First-principles data

monoclinic lithium indium iron oxide (Li4In3FeO8) in #12 by PBE+U -> lattice constant a 10.71 Å, lattice constant b 6.324 Å, lattice constant c 5.489 Å, β of the conventional cell 110.0 °
tetragonal Ba2FeNbO6 (barium iron niobate) in #123, at 7.5 GPa by r2SCAN meta-GGA -> lattice constant a 3.987 Å, lattice constant c 8.098 Å, density 6.700 g/cm³, mean distance to the nearest neighbour 2.126 Å
monoclinic lanthanum vanadium selenide (LaVSe4) in #10 by PBE+D3(BJ) -> lattice constant a 5.028 Å, lattice constant b 3.969 Å, lattice constant c 7.482 Å, density 5.748 g/cm³, mean distance to the nearest neighbour 2.551 Å, β of the conventional cell 101.9 °
trigonal WCrS2Se2 in #156 by rev-vdW-DF2 -> lattice constant a 3.181 Å, lattice constant c 12.57 Å, density 6.904 g/cm³, mean distance to the nearest neighbour 2.403 Å
monoclinic Al3B3N5As in #8 by DFT (PBEsol) -> lattice constant a 12.44 Å, lattice constant b 3.051 Å, lattice constant c 7.099 Å, density 3.413 g/cm³, mean distance to the nearest neighbour 1.642 Å, β of the conventional cell 111.1 °
monoclinic LiNiO2 (lithium nickel oxide) in #12, +3% biaxial strain in the (100) plane by DFT (PBEsol) (remark: doubtful) -> lattice constant a 4.994 Å, shortest distance from Ni to its first shell of neighbours 1.930 Å, longest distance from Ni to its first shell of neighbours 2.011 Å
monoclinic tantalum vanadium oxide (Ta3VO10) in #6, at 10 GPa by r2SCAN meta-GGA -> lattice constant a 3.830 Å, lattice constant b 3.732 Å, lattice constant c 12.56 Å, density 6.973 g/cm³, mean distance to the nearest neighbour 1.841 Å, shortest distance from V to its first shell of neighbours 1.604 Å
monoclinic HfSSe in #11, -1.6% uniaxial strain along [001] by PBE+D3(BJ) -> lattice constant a 5.987 Å, lattice constant b 3.672 Å, lattice constant c 6.222 Å, density 7.030 g/cm³, mean distance to the nearest neighbour 2.567 Å, shortest distance from Hf to its first shell of neighbours 2.528 Å
MgAlPO5 in P21/c by DFT (PBEsol) -> lattice constant a 7.121 Å, lattice constant b 10.37 Å, lattice constant c 5.473 Å, density 2.695 g/cm³, mean distance to the nearest neighbour 1.651 Å, β of the conventional cell 98.45 °; vs experiment: a = 7.111, b = 10.362, c = 5.455 Å (single crystal, single-crystal diffraction, on the paper's own axes); MgAlPO5 (α, monoclinic): density 2.71 g/cm³ (calculated from X-ray cell)
monoclinic zinc chromium manganese oxide (Zn2Cr2MnO8) in #14 by PBE+U -> lattice constant a 5.353 Å, lattice constant b 8.803 Å, lattice constant c 8.857 Å, β of the conventional cell 118.0 °
rhombohedral MnFeCo3Ni3 intermetallic in #166, +0.8% biaxial strain in the (0001) plane by DFT (PBEsol) -> lattice constant a 4.961 Å, lattice constant c 12.09 Å, density 8.966 g/cm³, mean distance to the nearest neighbour 2.472 Å, shortest distance from Fe to its first shell of neighbours 2.472 Å, longest distance from Fe to its first shell of neighbours 2.481 Å
La2Co2Pt4P3 in I41/amd by DFT (PBE) -> lattice constant a 4.116 Å, lattice constant c 45.38 Å
monoclinic barium iron cadmium oxide (Ba2Fe7Cd3O14) in #12 by PBE+U -> lattice constant a 11.19 Å, lattice constant b 6.231 Å, lattice constant c 10.61 Å, β of the conventional cell 90.70 °
anti-CdI2-type tantalum hemicarbide, +2% biaxial strain in the (0001) plane by DFT (PBEsol) -> lattice constant a 3.160 Å, lattice constant c 4.869 Å, density 14.75 g/cm³, mean distance to the nearest neighbour 2.199 Å, shortest distance from Ta to its first shell of neighbours 2.199 Å, longest distance from Ta to its first shell of neighbours 2.199 Å; vs experiment: unstrained Ta2C (P-3m1): density 15.2 g/cm³; unstrained Ta2C (anti-CdI2 type, P-3m1): a = 3.104, c = 4.939 Å (neutron powder diffraction)
orthorhombic SiGe in #44, -1% biaxial strain in the (001) plane by DFT (PBE) -> lattice constant a 3.913 Å, lattice constant b 12.92 Å, lattice constant c 6.873 Å, density 3.850 g/cm³, mean distance to the nearest neighbour 2.397 Å, shortest distance from Si to its first shell of neighbours 2.377 Å
trigonal In3GaSe2S2 in #156, -3% biaxial strain in the (0001) plane by PBE+D3(BJ) -> lattice constant a 3.768 Å, lattice constant c 16.59 Å, density 5.178 g/cm³, mean distance to the nearest neighbour 2.526 Å, shortest distance from S to its first shell of neighbours 2.508 Å, longest distance from S to its first shell of neighbours 2.511 Å